{"compound": "HfO2", "space_group": "Pca21", "system": "Pb substituting for Hf, 12.5% Pb", "method": "r2SCAN", "lattice parameter a [Å]": 5.283, "b-axis lattice constant [Å]": 5.054, "c [Å]": 5.093, "doped-site bond distance d_avg, averaged over the 7 nearest neighbours [Å]": 2.225, "change in cell volume per atom [%]": 1.834}
{"compound": "Li2 Na2 Pb1 Sb2", "space_group": "R-3m", "method": "HISS+SOC", "calculated band-gap energy [eV]": 0.7}
{"compound": "Cd1 Se1", "space_group": "Pmmn", "method": "PBEsol", "V/N [Å^3/atom]": 31, "experimental value": "Cd1 Se1 (P63mc): volume 28.05 Å³/atom (diffraction)"}
{"compound": "MgCd2Se3", "space_group": "Imm2", "system": "(010) surface, 12.8 Å film", "method": "HSE06", "⟨dNN⟩ [Å]": 2.586, "film thickness (nucleus to nucleus) [Å]": 10.98, "minimum nearest-neighbour distance [Å]": 2.549}
{"compound": "Co2 Ni2 Pt1", "system": "slab model of the (001) surface, ~8 Å thick ({110} of the parent tetragonal lattice)", "method": "HSE06", "total magnetic moment per atom [Bohr magnetons per atom]": 1.4}
{"compound": "Cr1 Cu1 S3 Sr1", "space_group": "P21/m", "system": "neutral interstitial copper, 24 atoms per supercell, pure elements as reference", "method": "PBEsol", "defect formation energy [eV]": 1.5}
{"compound": "(100)-oriented C2 Ta1 Zr1 surface", "space_group": "P4/nmm", "system": "6.4 Å thin film", "method": "r2SCAN+SOC", "work function [eV]": 3.6}
{"compound": "(010)-oriented Fe5 Ir1 surface", "space_group": "Cmmm", "system": "17.3 Å thin film", "method": "r2SCAN", "surface formation energy [J/m²]": 2.6}
{"compound": "Hf4 N8 Zr3", "space_group": "C2/m", "system": "neutral nitrogen-site vacancy (next to 2 Hf and 3 Zr), 30 atoms per supercell, pure elements as reference", "method": "r2SCAN", "defect formation energy [eV]": 3.8}
{"compound": "(101)-oriented Co2 Sn1 Zr2 surface", "space_group": "P4/mbm", "system": "11.9 Å thin film", "method": "HSEsol", "calculated band-gap energy [eV]": 0.0}
{"compound": "(10-10)-oriented Ni1 Si1 Ta1 surface", "space_group": "P-62m", "system": "15.9 Å thin film", "method": "r2SCAN", "surface formation energy [J/m²]": 2.9}
{"compound": "(010)-oriented As1 Sc3 Te1 surface", "space_group": "P21/m", "system": "5.9 Å thin film", "method": "r2SCAN", "mean density of states in a window of roughly ±0.2 eV centred on EF [states/eV per atom]": 0.968}
{"compound": "Bi2 Sb2 Se3 Te3", "system": "iodine-on-selenium substitution (3-fold site) in a sheet, 1-in-6 replacement", "method": "HSE06", "remark": "doubtful: it includes the strain energy of another functional's geometry", "substitutional energy [eV]": 0.2}
{"compound": "(10-10)-oriented Mg3 Pd2 Pt1 Y3 surface", "space_group": "P-62m", "system": "19.0 Å thin film", "method": "PBEsol", "work function [eV]": 3.2}
{"compound": "S5 Se1 Sn2 V1", "space_group": "Cm", "system": "ultrathin sheet, 1 ML", "method": "HSE06+D3(BJ)", "largest local magnetic moment (spin contribution) [μ_B]": 1.101}
{"compound": "B1 Mg3 N3", "space_group": "P4/mmm", "method": "PET-MAD-S 1.6 (machine-learned potential)", "ΔHf [eV per atom]": -1.0}
{"compound": "(0001)-oriented Mn surface", "space_group": "P63/mmc", "system": "5.9 Å thin film", "method": "LDA", "calculated band-gap energy [eV]": 0.0, "experimental value": "bulk Mn (phase not stated): band gap 0 eV (a metal, no gap)"}
{"compound": "(11-20)-oriented Ge1 I1 K1 O6 surface", "space_group": "P312", "system": "10.1 Å thin film", "method": "HSE06", "calculated band-gap energy [eV]": 2.9}
{"compound": "Hf1 S8 Sn1 Zr2", "space_group": "P3m1", "system": "antimony-on-sulfur substitution (site 1 of 8), 1-in-24 replacement", "method": "PBE0", "remark": "doubtful", "calculated largest energy gap near the Fermi level [eV]": 0.308, "total spin moment ms of the cell [μ_B]": 0.000, "largest local magnetic moment (spin contribution) [μ_B]": 0.000}
{"compound": "(11-20)-oriented Co1 H1 O2 surface", "space_group": "R-3m", "system": "11.4 Å thin film", "method": "HSE06", "calculated band-gap energy [eV]": 2.5}
{"compound": "Ag1 Ti1 Zn6", "space_group": "P4/mmm", "system": "gold-on-zinc substitution (next to 2 Ag, 2 Ti and 8 Zn), 1-in-24 replacement", "method": "PET-OMat-S (machine-learned potential)", "substitutional energy [eV]": -0.5}
{"compound": "Cs1 F4 Fe1", "space_group": "Pbcm", "system": "barium-on-cesium substitution, 1-in-4 replacement", "method": "PBEsol", "remark": "not the ground state", "lattice parameter a [Å]": 6.254, "b-axis lattice constant [Å]": 7.833, "c [Å]": 7.850, "doped-site bond distance d_avg, averaged over the 11 nearest neighbours [Å]": 3.015, "change in cell volume per atom [%]": -3.207}
{"compound": "Al1 Ga3 Ni3 Pd1", "space_group": "R3", "system": "neutral nickel antisite on the aluminum site, 32 atoms/cell", "method": "PBEsol", "mean density of states in a window of roughly ±0.4 eV centred on EF [states/eV per atom]": 0.499}
{"compound": "(010)-oriented Au1 Ga1 S2 surface", "space_group": "Cc", "system": "16.8 Å thin film", "method": "HSE06", "IP [eV]": 6.4}